Calculated properties

At the LDA level, a free-standing 2D crystal of ordered In0.75Ga0.25Te (uniaxial Δa/a0 = +0.75%, with a the shortest lattice vector) shows an effective mass of electrons of 0.15 m0.
At the r2SCAN level, rhombohedral Cd6S5Se (space group #160) (P = 0.5 GPa) shows a lattice parameter a of 4.180 angstrom, a c lattice constant of 61.39 angstrom, a D_calc of 4.901 g/cc, an average nearest-neighbor distance of 2.549 angstrom, a minimum first-shell distance around Se of 2.614 angstrom and a distance from Se to its farthest first-shell neighbor of 2.647 angstrom.
At the PET-OMat-S (machine-learned potential) level, AgTlTe2 (space group I-42d) shows a bulk modulus of 33 GPa.
According to vdW-DF-cx, triclinic ordered CuAl0.25Ga0.75Te2 (space group #1) has a calculated direct gap Eg,dir of 0.371 eV. Experiment gives CuAl0.25Ga0.75Te2 (alloy, I-42d) a band gap of 1.34 eV (nanostructure).
At the LDA level, tetragonal zirconium vanadium antimonide ZrVSb (space group #139) shows an E_f of -0.5 eV per atom.
According to LDA, hexagonal Mg-Y-Pt-Cu compound Mg3Y3PtCu2 (space group #189) has a volume of 20 Å^3/atom.
At the MACE-MPA-0 (machine-learned potential) level, tetragonal niobium iron germanide Nb4Fe5Ge (space group #123) shows an elastic stiffness coefficient c44 of 74.48 GPa, a Poisson's ratio νH in the Hill approximation of 0.346, a speed of sound (longitudinal, polycrystalline) of 5.541 km/s, a transverse acoustic velocity vT in polycrystalline form of 2.690 km/s and an elastic Debye temperature θD of 373.0 K.
According to rVV10, C18H12F4 (space group P-1) (-1% uniaxial strain along [010]) has an energy difference ΔE with respect to the unstrained lattice of -0.095 meV per atom and a σ (uniaxial, tension positive) of -0.070 GPa.
According to PBEsol, tetragonal Mn-Ga compound Mn2Ga5 (space group #127) has a lattice parameter a of 8.651 angstrom, a c lattice constant of 2.648 angstrom, a D_calc of 7.684 g/cc, an average nearest-neighbor distance of 2.580 angstrom, a minimum first-shell distance around Ga of 2.550 angstrom and a distance from Ga to its farthest first-shell neighbor of 2.813 angstrom. Experiment gives it a = 8.8, c = 2.69 Å (κ, Hg5Mn2 type).
According to rev-vdW-DF2, monoclinic Bi4Sb2S9 (space group #8) has a hole effective mass (harmonic mean over directions) of 0.428 m0.
According to HSE06, Ba2HfGeO6 (space group P4/mmm) has a calculated direct gap Eg,dir of 4.897 eV and a median optical transition energy of 11.34 eV.
According to r2SCAN, β-USi2 (space group P6/mmm) (+3% biaxial strain in the (10-10) plane) has a volume of 19 Å^3/atom. Experiment gives unstrained USi2 (P6/mmm) a volume of 20.08 Å³/atom (diffraction).
According to HSE06, Pb6CdSnSe8 (space group P2/m) has a calculated direct gap Eg,dir of 0.502 eV.
According to vdW-DF2, Cs3Au2I (space group P4/mmm) (remark: without LO-TO splitting) has a highest-frequency Γ mode without LO–TO splitting of 77 1/cm.
At the PET-OMat-S (machine-learned potential) level, cubic NiZnSi6N6 (space group #225) shows a bulk modulus of 38 GPa.
According to r2SCAN, tetragonal lanthanum manganese indium boride LaMn2In2B (space group #123) (lattice fixed to that of LaRu2In2B) has a mean density of states in a window of roughly ±0.2 eV centred on EF of 0.594 states/eV per atom, an electron spin polarization in an energy window around EF of -1.88 % and a highest spin magnetic moment among all atomic sites of 3.245 μ_B.